First-principles data

| Compound | Space group | Case | Theory | Result | lab value |
|---|---|---|---|---|---|
| Se5 Ta1 V1 | No. 6 | - | PET-MAD-S 1.6 (machine-learned potential) | G_VRH 16.42 GPa; isotropic Young's modulus in the Voigt–Reuss–Hill (VRH) scheme 37.35 GPa | - |
| Ir1 K4 O6 Ru1 | No. 5 | - | SevenNet-l3i5 (machine-learned potential) | G_VRH 34.99 GPa; isotropic Young's modulus in the Voigt–Reuss–Hill (VRH) scheme 93.35 GPa | - |
| magnesium silicon nitride (MgSiN2) | No. 156 | - | DFT (LDA) | G_VRH 84.18 GPa; isotropic Young's modulus in the Voigt–Reuss–Hill (VRH) scheme 215.1 GPa; elastic constant C11 305.3 GPa; elastic constant C12 111.0 GPa; elastic constant C13 70.61 GPa | MgSiN2 (Pna21): shear modulus = 113 GPa (powder), Young's modulus = 281 GPa (powder) |
| Hf1 N2 Ti1 | No. 160 | - | PET-MAD-S 1.6 (machine-learned potential) | G_VRH 76.75 GPa; isotropic Young's modulus in the Voigt–Reuss–Hill (VRH) scheme 202.6 GPa; elastic constant C11 296.5 GPa; elastic constant C12 145.3 GPa; elastic constant C13 122.1 GPa; elastic constant C33 311.7 GPa | - |
| Al1 In2 Sb3 | No. 156 | - | PET-OMat-S (machine-learned potential) | G_VRH 19.06 GPa; isotropic Young's modulus in the Voigt–Reuss–Hill (VRH) scheme 49.16 GPa; elastic constant C11 67.63 GPa; elastic constant C12 26.53 GPa; elastic constant C13 21.46 GPa; elastic constant C33 76.87 GPa | - |
| wurtzite indium(III) phosphide | No. 186 | - | PBE+D3(BJ) | G_VRH 30.92 GPa; isotropic Young's modulus in the Voigt–Reuss–Hill (VRH) scheme 79.96 GPa; elastic constant C11 109.1 GPa; elastic constant C12 47.52 GPa; elastic constant C13 34.74 GPa | InP (F-43m): Young's modulus = 95 GPa (polycrystal); InP (zincblende, F-43m): shear modulus = 36.5 GPa (isotropic polycrystal average) |
| Si2 Ta1 Zr1 | No. 47 | - | PET-OMAD-S (machine-learned potential) | G_VRH 54.05 GPa; isotropic Young's modulus in the Voigt–Reuss–Hill (VRH) scheme 145.2 GPa; Poisson's ratio (Hill) 0.343; polycrystalline P-wave velocity 5.228 km s⁻¹; transverse elastic wave velocity in the polycrystal 2.553 km s⁻¹; Debye characteristic temperature from elastic data 335.8 K | - |
| Cu6 Nb1 S8 Ta1 | No. 111 | - | PET-OMAD-S (machine-learned potential) | G_VRH 25.01 GPa; isotropic Young's modulus in the Voigt–Reuss–Hill (VRH) scheme 62.70 GPa; elastic constant C11 94.97 GPa; elastic constant C12 16.15 GPa; elastic constant C13 16.13 GPa; elastic constant C33 94.87 GPa | - |
| Ge1 Si1 | No. 25 | - | DFT (LDA) | G_VRH 61.69 GPa; isotropic Young's modulus in the Voigt–Reuss–Hill (VRH) scheme 149.2 GPa; Poisson's ratio (Hill) 0.209; empirical-model Hv 9.315 GPa; polycrystalline P-wave velocity 6.432 km s⁻¹ | - |
| ScTiGa2O6 | R3 | - | SevenNet-l3i5 (machine-learned potential) | G_VRH 60.25 GPa; isotropic Young's modulus in the Voigt–Reuss–Hill (VRH) scheme 161.7 GPa; elastic constant C11 292.0 GPa; elastic constant C12 162.0 GPa; elastic constant C13 110.1 GPa; elastic constant C33 220.0 GPa | - |
| Ag1 Cu1 Sn1 | No. 139 | - | PET-OMat-S (machine-learned potential) | G_VRH 23.08 GPa; isotropic Young's modulus in the Voigt–Reuss–Hill (VRH) scheme 63.32 GPa; elastic constant C11 101.7 GPa; elastic constant C12 71.33 GPa; elastic constant C13 66.42 GPa; elastic constant C33 131.6 GPa | - |
| cubic BaSnO3 | Pm-3m | started as Pmmm | MACE-MPA-0+D3(BJ) (machine-learned potential) | G_VRH 87.54 GPa; isotropic Young's modulus in the Voigt–Reuss–Hill (VRH) scheme 217.4 GPa; elastic constant C11 264.3 GPa; elastic constant C12 78.50 GPa; elastic constant C44 84.14 GPa; energy difference ΔE with respect to the Pm-3m phase 0.00 meV per atom | shear modulus = 99.9 GPa (ceramic, 298 K, 95% dense), Young's modulus = 244 GPa (cubic, ceramic, 298 K, about 95% dense) |